First-principles data

Formula & Symmetry & Method & Result & experiment \\
\hline
Y$_5$GeS$_4$ & I4/m & r2SCAN & g(E$_F$) 0.34 per eV per atom & - \\
Sr$_2$SnO$_8$H$_8$ & P2$_1$/c & r2SCAN & elastic constant C$_{44}$ 37.5 GPa; elastic constant C$_{55}$ 27.9 GPa; elastic constant C$_{66}$ 34.2 GPa; elastic constant C$_{15}$ 1.9 GPa; elastic constant C$_{25}$ 2.2 GPa; elastic constant C$_{35}$ 7.9 GPa & - \\
CrKP$_2$O$_7$ & P2$_1$/c & HSE06 & calculated electronic band gap 5.3 eV & - \\
AlGaPt$_4$La$_2$ & P$\bar{3}$m1 & r2SCAN & electron occupation of the 5d subshell per lanthanum atom 2.0; lanthanum 5d band centre (filled states only, Fermi level at zero) -2.95 eV; electron occupation of the 4f subshell per lanthanum atom 0.2; lanthanum 4f band centre (filled states only, Fermi level at zero) -2.40 eV; electron occupation of the 5d subshell per platinum atom 9.0; platinum 5d band centre (filled states only, Fermi level at zero) -3.52 eV & - \\
CrSeS & P6$_3$mc & r²SCAN+rVV10 shifted to the HSE06 gap & n$_o$(589 nm) 4.67; refractive index n$_c$ at 589 nm 3.88 & - \\
AlPt$_4$Pd$_3$ & I4/mmm & r2SCAN & saturation magnetisation μ_0M_s 0.054 T; spin polarization at E$_F$ 7 % & - \\
Mn$_2$PbRbBr$_8$ & P$\bar{3}$ & r²SCAN+U+rVV10 & saturation magnetisation μ_0M_s 0.27 T; spin polarization at E$_F$ 100 % & - \\
C$_{16}$H$_{15}$NO$_3$ & P$\bar{1}$ & HSE06 & calculated min. direct gap 3.29 eV; calculated band gap including spin-orbit coupling 3.29 eV & - \\
BiPtLa$_3$ & Pnma & r²SCAN+rVV10 & g(E$_F$) 0.76 per eV per atom & - \\
Li2CO3 & P63/mcm & r2SCAN & B$_0$ 82 GPa & Li2CO3 (C2/c): bulk modulus = 31.5 GPa (powder, high-pressure neutron diffraction) \\
Al2O3 & C2/c & r²SCAN + spin-orbit coupling & valence-band spin splitting 0.00 meV; α (VB spin splitting) 0.00 eV Å; spin splitting of the conduction band 0.00 meV; coefficient α of the linear-in-k spin splitting in the conduction band 0.00 eV Å & - \\
La2PdGa10 & I4/mmm & r2SCAN & interband imaginary permittivity ε″ at 3 eV 19; interband imaginary permittivity ε″ at 5 eV 7.4 & - \\